Calculated properties

ScSbSe2Te2 [#187]
functional: PBE+D3(BJ)
atomic volume: 27 Å3/atom

ZrTa3WC5 [#8]
functional: MACE-MPA-0 (machine-learned potential)
atomic volume: 11 Å3/atom

Li3Al2Bi2 [#12]
functional: PBEsol
atomic volume: 23 Å3/atom

rock-salt ZnO, uniaxial strain ∥ [110]: +1%
functional: PBEsol+D3
atomic volume: 9 Å3/atom
expt.: unstrained ZnO (P63mc): volume = 11.80 Å³/atom (diffraction)

PdAu5Sn2 [#25]
functional: PBE
atomic volume: 19 Å3/atom

TiV3O8 [#65]
functional: CHGNet 0.3.0 (machine-learned potential)
atomic volume: 10 Å3/atom

novgorodovaite (CaCH2O3Cl), (001) biaxial strain, ε = +1%
functional: PET-MAD-S 1.6 (machine-learned potential)
atomic volume: 12 Å3/atom
expt.: unstrained CaCH2O3Cl (C2/m): volume = 11.88 Å³/atom (diffraction)

tetragonal SrTiO3 [I4/mcm], -1% uniaxial strain along [001]
functional: LDA
atomic volume: 11 Å3/atom
expt.: unstrained SrTiO3 (I4/mcm): volume = 11.84 Å³/atom (diffraction)

Co5Pd3 [#12], uniaxial strain ∥ [010]: -1.5%
functional: PBEsol
atomic volume: 12 Å3/atom

RbNaSeO4 [#164]
functional: AM05
atomic volume: 17 Å3/atom

HgCaSTe [#123], P = 1.5 GPa
functional: PBE
atomic volume: 27 Å3/atom

TiNbO4 [#119]
functional: MACE-MPA-0 (machine-learned potential)
atomic volume: 13 Å3/atom

HgTe [#154]
functional: MACE-MPA-0+D3(BJ) (machine-learned potential)
atomic volume: 31 Å3/atom
expt.: HgTe (F-43m): volume = 34.01 Å³/atom (diffraction)

ordered Hg0.5Zn0.5S0.5Se0.5 [#156], (10-10) biaxial strain, ε = -1.2%
functional: Stillinger-Weber (force field)
atomic volume: 24 Å3/atom

MgHg2PAs [#156]
functional: TPSS
atomic volume: 22 Å3/atom

ordered MgGe0.5Si0.5O3 [#9], uniaxial strain ∥ [010]: +3.6%
functional: r²SCAN
atomic volume: 11 Å3/atom

VTaC2 [R-3m], -0.5% biaxial strain in the (0001) plane
functional: PET-MAD-S 1.6 (machine-learned potential)
atomic volume: 10 Å3/atom

MgZn2O3 [Imm2]
functional: rigid-ion Morse (force field)
atomic volume: 12 Å3/atom

Co3PtSi4 [#146]
functional: PET-OMat-S (machine-learned potential)
atomic volume: 12 Å3/atom

ZnPbO2 [P4mm], +2% uniaxial strain along [100]
functional: rVV10
atomic volume: 16 Å3/atom

AgCu2Sn [#216]
functional: PBE
atomic volume: 16 Å3/atom

rock-salt CdTe, (001) biaxial strain, ε = +1%
functional: r²SCAN
atomic volume: 29 Å3/atom
expt.: unstrained CdTe (F-43m): volume = 34.01 Å³/atom (diffraction)

ordered In0.4Ga0.4Al0.2N [#160]
functional: PET-OMat-S (machine-learned potential)
atomic volume: 11 Å3/atom

ordered Ba0.5Sr0.5Ga4 [#12], uniaxial strain ∥ [100]: +1%
functional: PBE
atomic volume: 23 Å3/atom

ordered Ge0.2Si0.8C [#160]
functional: rev-vdW-DF2
atomic volume: 12 Å3/atom

In4GaAlN6 [#8]
functional: PBEsol
atomic volume: 14 Å3/atom

Cu2PbPAs [#99], P = 4 GPa
functional: PET-OMat-S (machine-learned potential)
atomic volume: 20 Å3/atom

HfMoO5 [Pmn21], at 2 GPa
functional: PBE
atomic volume: 14 Å3/atom

NbMo3O8 [#65]
functional: PBEsol
atomic volume: 11 Å3/atom

RuIrCo [#156], P = 12 GPa
functional: SevenNet-0 (machine-learned potential)
atomic volume: 13 Å3/atom

SrAg2Si2 [#139], (001) biaxial strain, ε = +3%
functional: PET-MAD-S 1.6 (machine-learned potential)
atomic volume: 21 Å3/atom
expt.: unstrained SrAg2Si2 (I4/mmm): volume = 20.11 Å³/atom (diffraction)

ordered Si0.5Ge0.25Sn0.25 [#156], (0001) biaxial strain, ε = -3%
functional: PET-OMAD-S (machine-learned potential)
atomic volume: 23 Å3/atom